r²SCAN predicts that InHf₃O in Cmcm, orthorhombic (+1.5% equibiaxial strain in (001)) has a density of states within about 0.2 eV of the Fermi energy of 0.453 states/eV per atom, a total energy per atom referenced to zero strain of 6.043 meV per atom and an average in-plane normal stress (+ tensile, − compressive) of 3.552 GPa.
PBEsol predicts that cesium tetrafluoroaluminate in P4/mmm, tetragonal has an average volume per atom of 14.9 Å³ per atom. In the lab, CsAlF4 (P-62m) shows a volume of 16.12 Å³/atom (diffraction).
BEEF-vdW predicts that Pt7Ge4 in Imm2 (on the lattice of Ni7Ge4) has a density of states within about 0.4 eV of the Fermi energy of 0.309 states/eV per atom.
LAK gives rock-salt CoO in Fm-3m (+1.6% biaxial strain in the (110) plane, other dimensions held) (remark: not the ground state) a total magnetic moment per atom of 1.50 μB per atom.
HSE06+D3(BJ) gives C₂₂H₁₉NOSe in P1, triclinic (under 2 GPa pressure) (remark: doubtful: the cell isn't fully relaxed) a lowest q = 0 optical phonon frequency ν_opt (minus sign if imaginary) of 45.81 cm⁻¹.
PBEsol predicts that VNbZrN₃ in Imm2, orthorhombic (-1.6% equibiaxial strain in (001)) has a density of states within about 0.2 eV of the Fermi energy of 0.515 states/eV per atom, a near-EF spin polarization of 6.05 %, a largest atomic spin magnetic moment of 0.218 Bohr magnetons, a total energy per atom referenced to zero strain of 7.709 meV per atom and an average in-plane normal stress (+ tensile, − compressive) of -7.909 GPa.
AFQMC gives AlMgAsSe in R3m, rhombohedral an energy of cohesion of 3.689 eV atom⁻¹.
r²SCAN gives FePt2Ni6 in C2/m a ΔHf of -0.09 eV atom⁻¹.
PBEsol predicts that Fe5CoGa2 in Pbam has an average volume per atom of 11.6 Å³ per atom.
TASK gives SrB₂PtO₆ in R3̄, rhombohedral (-1.2% equibiaxial strain in (0001)) a reciprocal of the direction-averaged inverse hole effective mass of 2.387 m_e.
r²SCAN predicts that eta-Sn₄Au in Ccce, orthorhombic (uniaxially strained by +2% along [010]) has a unit cell dimension a of 6.451 angstrom, a b of 12.28 angstrom, a c lattice constant of 6.499 angstrom, a crystal density of 8.670 g/cm^3, a mean distance to the closest neighbouring atom of 2.892 angstrom and a min. Sn–1NN distance of 2.892 angstrom. In experiments on Sn4Au (Ccce), a = 6.547, b = 11.757, c = 6.496 Å (X-ray diffraction, on the paper's own axes). In experiments on unstrained Sn4Au (η, PtSn4 type, Aea2), the density is 9.2 g/cm³.
HSE06 gives TaRuCoNi in Pmmm a density of states within about 0.2 eV of the Fermi energy of 0.286 states/eV per atom, a near-EF spin polarization of -39.55 % and a largest atomic spin magnetic moment of 1.791 Bohr magnetons.
N12 predicts that Sn₄Cu₃Co in P4/mmm, tetragonal has a density of states within about 0.2 eV of the Fermi energy of 0.562 states/eV per atom.
PET-OMat-S (machine-learned potential) predicts that AlNiCu in P3m1, trigonal has an elastic stiffness constant C44 of 58.23 GPa, a Hill-averaged Poisson ratio of 0.324, an isotropic aggregate VP of 5.561 km/s, a S-wave velocity of the polycrystalline material of 2.841 km/s and a Debye characteristic temperature from elastic data of 407.1 K.
PBEsol gives Ba2CdSe2F2 in P-4m2 (+2.4% shear strain between [100] and [001]) a reciprocal of the direction-averaged inverse hole effective mass of 0.765 m_e, a median optical excitation energy of 5.440 eV, a total energy per atom referenced to zero strain of 1.374 meV per atom and a shear stress τ of 0.755 GPa.
PBEsol gives Ga₂ReTi₂ in P4/mbm, tetragonal a ΔHf of -0.41 eV atom⁻¹.
G0W0+BSE gives lanthanum disilicate in C2/m, monoclinic (under 10 GPa pressure) a reflectivity at 589 nm of 8.672 % and a n at 589 nm of 1.835. Measurements on La2Si2O7 (phase not stated) at ambient pressure find a refractive index of 1.762 (at 589 nm, greatest principal value).
PET-OMat-S (machine-learned potential) gives Tl2CdTe2 in P21/m a ΔHf of -0.27 eV atom⁻¹.
optB88-vdW predicts that tetragonal barium tungstate (strained +4.5% in shear between [001] and [110]) has a calculated smallest direct gap of 4.742 eV.
r²SCAN predicts that Fe₆MnGe in P6̄m2, hexagonal has a near-EF spin polarization of -38.91 % and a largest atomic spin magnetic moment of 3.824 Bohr magnetons.
PBEsol+D3(BJ) predicts that SiH₂Br₂ in C2/c, monoclinic (remark: doubtful: it relaxed to a cell whose proportions differ from the given one's by over 8%) has a calculated smallest direct gap of 4.319 eV.
PBEsol+DMFT predicts that PtVS₃Se in Pm, monoclinic (remark: doubtful: the cells may differ in a second way, such as a distortion that only some of them made, so their differences needn't come from the stated change) has a calculated band gap Eg of 0.00 eV.
r2SCAN+rVV10 gives HfH₄ in C2/c, monoclinic (under 2 GPa pressure) an average volume per atom of 6.3 Å³ per atom.
PBEsol predicts that alpha-magnesium pyrovanadate (-3% [010] uniaxial strain, lateral dimensions fixed) has a total energy per atom referenced to zero strain of 5.801 meV per atom and a uniaxial stress (tension positive) of -5.355 GPa.